Simulation summary

orthorhombic Fe₄Sr₄O₁₁ (Pmmm, #47) / r2SCAN / density 5.47 g/cm³ / cohesive energy 5.31 eV/atom / states at Fermi level 0.105 per eV per atom
AcCuO3 (Pm-3m) / r2SCAN / net moment 0.0 μB/atom
triclinic V₃Li₅Te₇O₃₀ (P1, #1) / r2SCAN+U / energy of formation -1.6 eV/atom
monoclinic BaSF (C2/m, #12) / HSE06 / calculated least direct gap 3.68 eV; vs observed: band gap 2.7 eV (optical reflectance)